Computed values

compound, symmetry, case, functional, remark, result, measured
BiCu16Hg7InSi7Te32, P-42m, (100) surface, DFT (r2SCAN), -, surface energy 0.39 J/m2, -
YZr11N16, "Pm, monoclinic", (100) surface plane, DFT (r2SCAN), -, surface energy 1.68 J/m2, -
C15b Laves phase CaMgNi4, -, (211) surface plane, DFT (r2SCAN), -, surface energy 1.58 J/m2, -
InAl4N5, "P2_1, monoclinic", -, a fit to the RPA's screening (on r2SCAN's bands), -, inverse range of the screening 1.37 Å⁻¹, -
LiRh4In5, "C2/m, monoclinic", -, r2SCAN+rVV10, -, volume 16.4 Å³/atom, -
CuPaO3, "C2/m, monoclinic", -, DFT (r2SCAN), -, mean surface energy of the equilibrium shape 0.58 J/m²; share of the equilibrium shape on its main form of face 44 %; flatness of the equilibrium shape 1.57; elongation of the equilibrium shape 1.1; sphericity of the equilibrium shape 0.88; formation energy of a 5 nm particle -2.630 eV per atom, -
lanthanum cobalt oxide, "I4/mcm, tetragonal", -, r2SCAN+U, -, formation energy -2.52 eV/atom, "LaCoO3 (R-3c): formation enthalpy -1232 kJ/mol (powder, 298.15 K, acid solution calorimetry)"
Li2GaRhTi2O8, "P2_12_12_1, orthorhombic", -, DFT (r2SCAN), -, bulk modulus 139 GPa, -
Mg4MnTaN6, C2, -, DFT (r2SCAN), -, calculated band gap 0.00 eV, -
LaAcN2, Pna21, -, r2SCAN+rVV10, -, magnetic moment 0.00 μB/atom, -
LaLu2O3N, "Pnma, orthorhombic", -, DFT (r2SCAN), -, formation energy -3.21 eV/atom, -
GaGeSe, "R-3m, rhombohedral", -, r2SCAN+rVV10, -, formation energy -0.44 eV/atom, -
Ca3Ir8Ge4As4, "P4/mmm, tetragonal", -, DFT (PBEsol), -, bulk modulus 93 GPa, -
AcAl4, "P-6m2, hexagonal", -, DFT (r2SCAN), -, volume 23.5 Å³/atom, -
DyFeSi, "P4/nmm, tetragonal", compare: mixture, RPBE, 4f moments left out, largest moment on an atom in RPBE 0.00 μB, -
ZrCu4Ag, "F-43m, cubic", -, DFT (r2SCAN), -, formation energy -0.16 eV/atom, -
NdCu3Ni4O12, Im-3, (321) surface, DFT (r2SCAN), -, surface energy 1.54 J/m2, -
MgBe4O5, I-4, -, "a hybrid's calculation of manganese's light (HSE06 ΔSCF on r2SCAN+U's structure, scaled to measurement)", -, energy of Mn²⁺'s emission 2.27 eV, -
Nb3As2S2, "P6_3/mmc, hexagonal", -, DFT (r2SCAN), -, magnetic moment 0.00 μB/atom, -
LiLa3SiS7, "P6_3, hexagonal", (20-21) surface plane, DFT (r2SCAN), -, surface energy 0.71 J/m2, -
Ti2ON2, "P1, triclinic", (1-31) surface plane, DFT (r2SCAN), -, surface energy 1.24 J/m2, -
NiPdSi, "P4/nmm, tetragonal", -, DFT (r2SCAN), -, volume 12.6 Å³/atom, -
MnHfO3, R-3, -, DFT (r2SCAN), -, largest atomic moment 4.17 μB; magnetisation 0.00 T; lead of parallel spins over the best other order -18 meV per magnetic atom, -
Li6MgTe4, "Cmcm, orthorhombic", "gap: HSE06, wavelength: 589, thickness: 500", "r2SCAN+rVV10 with independent particles and HSE06's gap, at long wavelengths", -, long-wave refractive index by independent particles 2.19; long-wave birefringence by independent particles 0.022, -